Q: What does MS-PBEl give for Sc2O2Se (P-3m1) (-2% uniaxial strain parallel to [0001])?
A: The strain-induced change in total energy is 3.700 meV/atom and the σ (uniaxial, tension positive) is -3.843 GPa.

Q: What does PET-OMat-S (machine-learned potential) give for MgTa3B8 (P6/mmm)?
A: The bulk modulus is 242 GPa.

Task: estimate the vdW-DF-C09 result for CaLaMg4 (Immm).
Answer: atomic volume 28 Å³/atom

Task: estimate the PBEsol result for HfSe2 (P21/c) (remark: doubtful).
Answer: relative permittivity ε_r (electronic contribution, averaged over directions) 14.92 and static refractive index n(0) averaged over directions 3.863
In experiments on HfSe2 (P-3m1), the electronic permittivity is 7.25 (in the basal plane, FTIR micro-reflectance) and the refractive index is 2.84 (at 589 nm, only one index listed).

Task: estimate the r2SCAN result for Ag2HgGeSSe3 (Cm) (+1% equibiaxial strain in (001)).
Answer: lattice parameter a 8.324 Å, unit-cell parameter b 8.383 Å, unit-cell parameter c 7.191 Å, ρ_calc 6.118 g/cm^3, mean nearest-neighbour (NN) spacing 2.414 Å and smallest first-neighbour distance of silver 2.494 Å

Q: What does MS-B86bl give for HfMnAu4 (P4/mmm)?
A: The net magnetization is 0.7 μB per atom.

Q: What does r2SCAN give for Ta3Sn (Pm-3n) ([111] axis strained by -1.5%, remaining dimensions unchanged)?
A: The mean nearest-neighbour (NN) spacing is 2.711 Å, the smallest first-neighbour distance of tin is 2.938 Å and the largest Sn–ligand distance in the first coordination shell is 2.952 Å.

Task: estimate the r²SCAN-L result for ordered Ga0.25Al0.75P0.75Sb0.25 (Cm).
Answer: E_form -0.5 eV atom⁻¹

Q: What does r²SCAN+rVV10 give for Pd4AuCuSn2 (Amm2)?
A: The density of states within about 0.2 eV of the Fermi energy is 0.415 states/eV per atom.

Task: estimate the PBEsol result for ordered Mg0.6Hg0.4Se (I-4m2).
Answer: bulk modulus 49 GPa

Q: What does LDA give for WMoRu2 (I4/mmm)?
A: The E_form is 0.1 eV atom⁻¹.

Task: estimate the r2SCAN result for ZrNiP (P-6m2).
Answer: atomic volume 15 Å³/atom